Computed values

Task: estimate the DFT-PBEsol result for tetragonal strontium yttrium tantalate (Sr2YTaO6) (space group No. 87).
Answer: mass per unit volume 6.457 g/cm^3, nearest-neighbor distance averaged over all atoms 2.130 Å, unit-cell edge length a 5.763 Å, unit cell dimension c 8.380 Å and mean Y-site bond distance (CN = 6) 2.214 Å

Q: What does DFT-r2SCAN give for rhombohedral magnesium copper oxide MgCuO2 (space group No. 160)?
A: The mass per unit volume is 4.316 g/cm^3, the nearest-neighbor distance averaged over all atoms is 1.937 Å, the unit-cell edge length a is 3.202 Å and the mean Cu-site bond distance (CN = 4) is 1.963 Å.

Q: What does DFT-PBEsol give for cubic hafnium titanium silicide HfTiSi (space group No. 216)?
A: The mass per unit volume is 7.022 g/cm^3, the nearest-neighbor distance averaged over all atoms is 2.694 Å, the unit-cell edge length a is 6.220 Å and the mean Ti-site bond distance (CN = 8) is 2.694 Å.

Task: estimate the DFT-PBEsol result for cubic Ir-Pd compound Ir3Pd (space group No. 221).
Answer: mass per unit volume 20.01 g/cm^3, nearest-neighbor distance averaged over all atoms 2.716 Å, unit-cell edge length a 3.841 Å, average distance from Pd to its 12 nearest neighbors 2.716 Å and average distance from Ir to its 12 nearest neighbors 2.716 Å

Q: What does DFT-PBEsol give for spinel Al2MgSe4?
A: The mass per unit volume is 4.234 g/cm^3, the nearest-neighbor distance averaged over all atoms is 2.547 Å, the unit-cell edge length a is 10.73 Å and the mean Se-site bond distance (CN = 4) is 2.559 Å.

Q: What does DFT-PBEsol give for cubic Ga4AsN3 (space group No. 215)?
A: The mass per unit volume is 5.946 g/cm^3, the nearest-neighbor distance averaged over all atoms is 2.053 Å, the unit-cell edge length a is 4.799 Å, the average distance from As to its 4 nearest neighbors is 2.272 Å and the average distance from N to its 4 nearest neighbors is 2.022 Å.

Q: What does DFT-PBEsol give for cubic magnesium zinc oxide Mg3ZnO4 (space group No. 221)?
A: The mass per unit volume is 4.444 g/cm^3, the nearest-neighbor distance averaged over all atoms is 2.114 Å, the unit-cell edge length a is 4.228 Å, the average distance from Mg to its 6 nearest neighbors is 2.114 Å and the average distance from Zn to its 6 nearest neighbors is 2.114 Å.

Q: What does DFT-PBEsol give for tetragonal hafnium zirconium nitride HfZrN2 (space group No. 123)?
A: The mass per unit volume is 10.66 g/cm^3, the nearest-neighbor distance averaged over all atoms is 2.262 Å, the unit-cell edge length a is 3.202 Å, the unit cell dimension c is 4.524 Å and the mean N-site bond distance (CN = 6) is 2.264 Å.

Task: estimate the DFT-PBEsol result for FeB-type lanthanum monosilicide.
Answer: mass per unit volume 5.601 g/cm^3, nearest-neighbor distance averaged over all atoms 2.801 Å, unit-cell edge length a 8.352 Å, lattice parameter b 3.961 Å, unit cell dimension c 5.987 Å and mean La-site bond distance (CN = 7) 3.168 Å
Experiment gives it a density of 5.43 g/cm³ (X-ray) and a = 8.392, b = 3.999, c = 6.062 Å (X-ray diffraction, on the paper's own axes).

Task: estimate the DFT-PBEsol result for full-Heusler Ga2RhLi.
Answer: mass per unit volume 7.724 g/cm^3, nearest-neighbor distance averaged over all atoms 2.592 Å, unit-cell edge length a 5.985 Å and mean Rh-site bond distance (CN = 8) 2.592 Å
When Ga2RhLi (Fm-3m) is measured, a = 6.007 Å (filled CaF2 type).

Task: estimate the DFT-PBEsol result for tetragonal cesium sodium chloride CsNaCl2 (space group No. 123).
Answer: mass per unit volume 2.749 g/cm^3, nearest-neighbor distance averaged over all atoms 3.244 Å, average distance from Na to its 6 nearest neighbors 3.247 Å and average distance from Cs to its 6 nearest neighbors 3.247 Å

Task: estimate the DFT-PBEsol result for AgCuTi (space group P3m1).
Answer: mass per unit volume 8.137 g/cm^3, nearest-neighbor distance averaged over all atoms 2.679 Å, unit-cell edge length a 2.771 Å, unit cell dimension c 6.728 Å and mean Ti-site bond distance (CN = 12) 2.772 Å